Computed values

[DFT (PBEsol)] cubic gallium nitride: average volume per atom = 11.4 Å³/atom [experimental value: GaN (P63mc): volume 11.52 Å³/atom (diffraction)]
[DFT (PBEsol)] yttrium phosphide (YP) (Fm-3m, No. 225): λ_ep = 0.105, mean free path of electrons at 300 K = 30.68 nm
[DFT (PBE)] Cs2HgO2 (I4/mmm, No. 139): enthalpy of formation = -1.03 eV/atom
[PW91] α-GeTe (R3m), +1% biaxial strain in the (0001) plane: hole effective mass (harmonic mean over directions) = 0.224 m₀, E_strained − E_unstrained = 1.480 meV atom⁻¹, average in-plane stress (σ_xx + σ_yy)/2 (tensile > 0) = 0.865 GPa [experimental value: GeTe (R3m): hole mass 0.3 m_e (2e+20 carriers per cm³, density-of-states)]